{"formula": "NiBN2", "sg": "P-6m2", "xc": "rVV10", "volume per atom [Å^3/atom]": 11.7}
{"formula": "hexagonal vanadium diboride", "case": "uniaxial strain ε = +0.8% along [1-100]", "xc": "PBEsol", "volume per atom [Å^3/atom]": 7.7, "measured": "unstrained VB2 (P6/mmm): volume = 7.93 Å³/atom (295 K, diffraction)"}